Simulation summary

Within r²SCAN, ordered Sn0.5Ge0.125Si0.375 (Pm, No. 6) (uniaxial strain ε = -3% along [010]) is found to have a D(E) averaged from about 0.2 eV below to about 0.2 eV above E_F of 0.076 states/eV per atom.
Within CHGNet 0.3.0 (machine-learned potential), O4SiTi (F-43m, No. 216) (at 1.5 GPa) is found to have a mean atomic volume of 20.6 Å3/atom.
A sheet of GaS was studied in HSE, where its calculated band gap equals 3.13 eV.
Within GGA-PBE, Ag2CO3 (C2/m, No. 12) (at 5 GPa) is found to have a mean atomic volume of 12.3 Å3/atom. In experiments on Ag2CO3 (P21/m) at ambient pressure, the volume is 12.57 Å³/atom (diffraction).
Within revPBE, Se5V2 (I4/mmm, No. 139) (at 4 GPa) is found to have a mean atomic volume of 32.6 Å3/atom.
Ba3SeSi (P3m1, No. 156) (using the Sr3SiSe cell parameters) was studied in GGA-PBE, where its minimum optical phonon frequency ω_min at the Γ point (imaginary modes negative) equals 43.92 cm⁻¹.
Within GGA-PBEsol, TaSi3Ge4 (P-43m) is found to have a minimum optical phonon frequency ω_min at the Γ point (imaginary modes negative) of 54.14 cm⁻¹.
Within GGA-PBEsol, BiCl9Rb3Sb (P3m1, No. 156) (remark: doubtful: it includes the strain energy of another functional's geometry) is found to have a formation energy from the elements of -1.46 eV/atom.